DFT results

CsK2 [P6_3/mmc, #194] was studied in r²SCAN, where its resistivity at 300 K equals 10.1 μΩ cm. Within r²SCAN, BaMg2F6 [P4/mmm, #123] is found to have a net magnetic moment of 0.00 μB per atom. AgZn2InS4 [Pmn2_1, #31] (temperature: 300) was studied in Boltzmann equation in r2SCAN, where its mean lattice thermal conductivity in r2SCAN at 300 K equals 3.94 W/(m K), its lattice thermal conductivity in its worst direction at 300 K by the Boltzmann equation in r2SCAN equals 3.47 W/(m K), its ratio of the best direction's lattice thermal conductivity to the worst's at 300 K by the Boltzmann equation in r2SCAN equals 1.24, its mean width of the phonons, as a share of their frequency, at 300 K by the Boltzmann equation in r2SCAN equals 1.5 % and its share of the lattice thermal conductivity that is tunnelling between modes at 300 K by the Boltzmann equation in r2SCAN equals 3 %. cubic Laves phase lanthanum dialuminide [Fd-3m, #227] was studied in GGA-PBEsol, where its resistivity at 300 K of a square wire 8 nm wide equals 69.9 μΩ cm. Within r²SCAN, NaHfF5 [Pnma, #62] is found to have a volume of 14.2 Å³ per atom. Within GGA-PBEsol, LuCuSn [F-43m] is found to have a resistivity at 300 K of 24.7 μΩ cm. Within r2SCAN+rVV10, CaNiSb [F-43m] is found to have a volume of 21.5 Å³ per atom. ilmenite-type sodium metaniobate [R-3, #148] was studied in evGW0 from r2SCAN, where its least direct gap by evGW0 equals 6.66 eV. As measured, NaNbO3 (Pbcm) has a smallest direct gap of 4.45 eV (295 K, spectroscopic ellipsometry).